Calculated properties

compound; symmetry; system; method; remark; result; experiment
CsRb2CeCl6; No. 146; -; MACE-MPA-0 (machine-learned potential); -; "G_Hill 4.63 GPa; Young's modulus (Voigt–Reuss–Hill average) 12.44 GPa; elastic constant C11 21.50 GPa; elastic constant C12 12.56 GPa; elastic constant C13 9.51 GPa; elastic constant C33 15.29 GPa"; -
LaMnSi; No. 129; -; r2SCAN+D3(BJ); without LO-TO splitting; top zone-centre optical mode 351 1/cm; -
Cu2CdSnSe2Te2; Fmm2; -; DFT (PBEsol); -; mean atomic volume 26.6 Å3/atom; -
Na3TaSSe3; No. 160; cell parameters taken from Ag3TaSSe3; hybrid DFT (HSE06); -; calculated minimum direct energy gap 3.756 eV; -
Mg3Sn2Te5; No. 12; -; DFT (PBEsol); doubtful: the gap is so narrow that the bands may be crossed or inverted; calculated minimum direct energy gap 0.792 eV; -
Zr2CO; No. 166; +1% uniaxial strain parallel to [0001]; DFT (r2SCAN); -; ⟨ε⊥⟩ -0.266 %; -
MnP-type NiSi; No. 62; -; MS-PBEl; -; mean atomic volume 11.8 Å3/atom; volume 12.09 Å³/atom (diffraction)
SeO2; No. 15; -; HSE06+D3(BJ); doubtful: it relaxed to a cell whose proportions differ from the given one's by over 8%; calculated bandgap 4.14 eV; -
Rh4NiAu; No. 123; -; MACE-MPA-0 (machine-learned potential); -; mean atomic volume 14.3 Å3/atom; -
ordered Ga0.25Al0.75N; No. 160; under 8 GPa pressure; vdW-DF3-opt1; -; calculated bandgap 3.01 eV; Ga0.25Al0.75N (alloy, wurtzite, P63mc): band gap 5.25 eV (film, 300 K, deep-UV photoluminescence)
SrAuP; No. 187; -; HISS; -; calculated bandgap 0.00 eV; -
Ta6C5; No. 12; (001)-plane biaxial strain: +2%; DFT (LDA); -; "electronic density of states near the Fermi level (within about 0.4 eV) 0.317 states/eV per atom; strain energy Es 15.30 meV/atom; avg. in-plane stress (+ = tension) 10.32 GPa"; -
CsMgAgSe2; No. 67; -; DFT (PBEsol); doubtful; directional harmonic mean hole mass ⟨1/mh*⟩⁻¹ 0.752 mₑ; -
Cs3Au2I; No. 71; -3% uniaxial strain parallel to [001]; MN12-SX; -; calculated bandgap 2.81 eV; -
La2YC3O9F3; No. 38; -; r2SCAN+D3(BJ)-ATM; doubtful; directional harmonic mean hole mass ⟨1/mh*⟩⁻¹ 2.488 mₑ; -
c-Zr3N4; -; (001)-plane biaxial strain: -1%; DFT (PBEsol); -; lowest optical phonon frequency at Γ (imaginary shown as negative) 145.8 1/cm; -
AlSn3C3N; No. 6; -; SevenNet-0 (machine-learned potential); -; "G_Hill 74.59 GPa; Young's modulus (Voigt–Reuss–Hill average) 192.5 GPa; Hill-averaged Poisson ratio 0.290; theoretical Vickers hardness (Hv, empirical model) 11.26 GPa; longitudinal sound speed in the polycrystalline material 6.516 km/s; polycrystalline shear wave velocity 3.543 km/s"; -
Mn2AlIn3; Fmmm; -; PET-OMat-S (machine-learned potential); -; Debye temperature derived from elastic moduli 316.7 K; -
YScF6; Fm-3m; -; SevenNet-0 (machine-learned potential); -; "G_Hill 33.95 GPa; Young's modulus (Voigt–Reuss–Hill average) 89.79 GPa; elastic constant C11 211.2 GPa; elastic constant C12 20.87 GPa; elastic constant C44 14.09 GPa; Hill-averaged Poisson ratio 0.323"; -
ordered HfIn0.5Al0.5; No. 119; -; mBEEF; -; mean atomic volume 19.9 Å3/atom; -
YScAl2N4; No. 12; biaxially strained by +4.5% in the (001) plane, cell otherwise fixed; RS-DDH; -; calculated bandgap 1.88 eV; -
TiTa; No. 123; -; DFT (LDA); -; "electronic density of states near the Fermi level (within about 0.2 eV) 1.947 states/eV per atom; mean Fermi speed 3.864 10⁵ m/s"; -
ordered Sn0.25Ge0.75O2; No. 148; -; DFT (r2SCAN); -; maximum phonon frequency at Γ (simulation cell) 752.0 1/cm; -
CaGa2As2O7; No. 155; -; hybrid DFT (HSE06); -; "a 5.186 Å; unit-cell edge length c 23.73 Å; D_calc 3.978 g cm⁻³; mean NN distance 1.835 Å"; -
Ti2N; No. 164; -; DFT (r2SCAN); -; "D_calc 4.921 g cm⁻³; mean NN distance 2.090 Å; a 2.991 Å; unit-cell edge length c 4.779 Å; average nearest-neighbor distance at the 3-coordinate Ti site 2.090 Å"; Ti2N (P42/mnm): density 4.91 g/cm³ (X-ray density)
MoPt2Au; No. 123; cell parameters taken from MoPt2Cu; HSE12s; -; "electronic density of states near the Fermi level (within about 0.2 eV) 0.381 states/eV per atom; mean Fermi speed 6.735 10⁵ m/s"; -
NaLuS2; No. 166; (0001)-plane biaxial strain: +3%; hybrid DFT (HSE06); -; calculated bandgap 3.44 eV; -
antifluorite Li2O; -; -; DFT (PBEsol); -; "a 4.586 Å; D_calc 2.058 g cm⁻³; mean NN distance 1.986 Å; minimum Li–neighbor distance d_min 1.986 Å"; a = 4.611 Å (anti-fluorite, 298 K), density 2010 kg/m³ (298 K, theoretical density)
SrPdSi3; No. 107; -; DFT (r2SCAN); -; ρ(300 K) 22.2 μΩ·cm; -
La2Rh6BC; No. 225; -; MS1; -; formation energy from the elements -0.48 eV atom⁻¹; -
2H-WSe2; -; -; r2SCAN+D3(BJ); -; mean atomic volume 20.5 Å3/atom; volume 20.15 Å³/atom (diffraction)
Y6Al2C; Fm-3m; -; SevenNet-l3i5 (machine-learned potential); -; "G_Hill 18.01 GPa; Young's modulus (Voigt–Reuss–Hill average) 48.75 GPa; elastic constant C11 72.92 GPa; elastic constant C12 46.70 GPa; elastic constant C44 22.28 GPa; Hill-averaged Poisson ratio 0.353"; -